DFT results

Task: estimate the DFT (PBE) result for Hf4ZrC4O (R3m).
Answer: cell volume per atom 12.6 Å³/atom

Q: What does PET-OMat-S (machine-learned potential) give for La2YLuO6 (Pm) (+0.8% biaxial strain in the (100) plane)?
A: The cell volume per atom is 15.0 Å³/atom.

Q: What does DFT (r2SCAN) give for ordered In0.5Ga0.5Te (I222)?
A: The cell volume per atom is 31.0 Å³/atom.

Q: What does DFT (LDA) give for rock salt hafnium nitride (Fm-3m) (-1.5% isotropic strain within the (001) plane)?
A: The cell volume per atom is 10.8 Å³/atom.
Experimentally, unstrained HfN (Fm-3m) has a volume of 11.53 Å³/atom (diffraction).

Task: estimate the PET-MAD-S 1.6 (machine-learned potential) result for KNbO3 (Amm2).
Answer: cell volume per atom 13.1 Å³/atom
Experiment gives it a volume of 12.94 Å³/atom (diffraction).

Q: What does DFT (PBEsol) give for SnSi5C6 (P3m1) (-3.6% isotropic strain within the (10-10) plane)?
A: The cell volume per atom is 10.6 Å³/atom.

Task: estimate the EAM (force field) result for Mg2AuCu3 (R-3m) (+1.5% isotropic strain within the (0001) plane).
Answer: cell volume per atom 16.4 Å³/atom

Q: What does DFT (PBEsol) give for La-123 (La-123)?
A: The cell volume per atom is 13.5 Å³/atom.

Q: What does MS2 give for hafnium carbide (HfC) (P63mc)?
A: The cell volume per atom is 14.3 Å³/atom.

Task: estimate the PET-OMat-S (machine-learned potential) result for Zr5C3Si2 (R-3m) (at 3 GPa).
Answer: cell volume per atom 15.4 Å³/atom

Task: estimate the DFT (PBE) result for TaMoCo6 (P4/mmm).
Answer: cell volume per atom 11.8 Å³/atom

Task: estimate the DFT (PBE) result for Zn4S2SeTe (P1) (P1 order with 58% unlike pairs).
Answer: cell volume per atom 23.2 Å³/atom

Q: What does DFT (PBEsol) give for GeSi2O6 (C222)?
A: The cell volume per atom is 14.6 Å³/atom.

Q: What does GFN1-xTB (tight binding) give for CSi7 (R3)?
A: The cell volume per atom is 17.3 Å³/atom.

Q: What does MS2 give for lead fluoride (PbF2) (Fm-3m)?
A: The cell volume per atom is 17.0 Å³/atom.
When it is measured, the volume is 18.02 Å³/atom (diffraction).

Q: What does DFT (PBEsol) give for Hf2ZrVO8 (Cmmm) (-3.6% isotropic strain within the (001) plane)?
A: The cell volume per atom is 11.3 Å³/atom.